[optB88-vdW] trigonal AuPt2Sr6 in #162, -2.4% (0001) biaxial strain: strain energy = 5.915 meV/atom, average in-plane stress (tensile positive) = -1.086 GPa
[LDA] tetragonal Au6BiNi in #123: density of states within about 0.2 eV of the Fermi energy = 0.395 states/eV per atom
[HSE06] monoclinic O6Sr2TiW in #12, -0.8% [100] uniaxial strain: calculated bandgap = 0.00 eV
[r2SCAN] rhombohedral Al4Ir2Mn in #166: lowest q = 0 optical phonon frequency ν_opt (minus sign if imaginary) = 88.63 cm-1
[PET-OMat-S (machine-learned potential)] NiCuGaAl in F-43m: lowest q = 0 optical phonon frequency ν_opt (minus sign if imaginary) = 132.8 cm-1
[MACE-MPA-0 (machine-learned potential)] tetragonal Al4SbSe3 in #139 (remark: without LO-TO splitting): ω_max(Γ) = 248 cm-1
[r2SCAN] trigonal CrN3NbTi in #156: net spin moment = 0.41 μB/atom
[PET-MAD-S 1.6 (machine-learned potential)] tetragonal Hf4N4Zr in #87: bulk modulus B_0 = 210 GPa
[PET-OMAD-S (machine-learned potential)] orthorhombic Mg2N3P in #36, +2.4% [010] uniaxial strain: mean atomic volume = 10.9 A^3/atom [expt.: unstrained Mg2N3P (Cmc21): volume = 10.87 Å³/atom (diffraction)]
[HSE06] orthorhombic Bi2NaO12RbTi4 in #38: calculated E_g (direct) = 4.128 eV
[PBEsol] MnFeCoNi in Pmmm, at 3 GPa: net spin moment = 0.00 μB/atom [expt.: MnFeCoNi (fcc, Fm-3m) at ambient pressure: saturation moment per atom = 0.19 μB (as-cast, not at 0 K)]
[HSE06] Fe2Au5Si in Pbam (remark: not the ground state): E_form = 0.05 eV atom⁻¹
[r2SCAN] Al2CuO4 spinel, -0.5% [001] uniaxial strain (remark: doubtful: the cells may differ in a second way, such as a distortion that only some of them made, so their differences needn't come from the stated change): ρ = 4.533 g cm⁻³, minimum distance from Al to its nearest neighbors = 1.906 angstrom, maximum first-shell bond length around aluminum = 1.935 angstrom, avg. transverse strain ε_T = 0.825 % [expt.: unstrained Al2CuO4 (spinel, Fd-3m): density = 4.55 g/cm³ (X-ray density)]
[HSE06] Cu2HgSiS4 in I-42m, at 6 GPa: mean atomic volume = 18.2 A^3/atom
[EAM (force field)] orthorhombic Fe3Ni in #65: mean atomic volume = 11.7 A^3/atom
[PBEsol] cubic Ba2O6SbTl in #225, -3% (001) biaxial strain: strain energy = 23.49 meV/atom, average in-plane stress (tensile positive) = -8.809 GPa
[r2SCAN] orthorhombic Al8Cu3Ni in #21, external pressure of 12 GPa: calculated bandgap = 0.00 eV
[r2SCAN] InGa2TeSe2, sheet, +2% uniaxial strain in its plane, at right angles to a shortest lattice vector (remark: doubtful): electron affinity = 3.96 eV
[HSE06] tetragonal CaIr3NbTa in #139: density of states within about 0.4 eV of the Fermi energy = 0.566 states/eV per atom
[r2SCAN] Mo4CuGeC2 in P-6m2, on the lattice of Mo4AuGeC2: density of states within about 0.2 eV of the Fermi energy = 0.575 states/eV per atom, G_Hill = 74.39 GPa, Hill Young's modulus E_H = 194.3 GPa, second-order elastic constant C11 = 291.8 GPa, second-order elastic constant C12 = 99.09 GPa, second-order elastic constant C13 = 126.1 GPa
[HSE03] tetragonal La2W in #139: mean atomic volume = 30.2 A^3/atom
[r2SCAN] Sn2SiGeO8 in Pmma: directionally averaged hole effective mass (harmonic mean) = 1.461 m0
[PET-OMat-S (machine-learned potential)] hexagonal EuNi5 in #191: E_form = -0.16 eV atom⁻¹
[r2SCAN+rVV10] rhombohedral AsBGa4N4 in #160, external pressure of 1 GPa: a-axis lattice constant = 3.005 angstrom, c = 47.60 angstrom, ρ = 5.628 g cm⁻³, mean nearest-neighbor separation = 1.866 angstrom, minimum distance from B to its nearest neighbors = 1.499 angstrom, maximum first-shell bond length around boron = 1.499 angstrom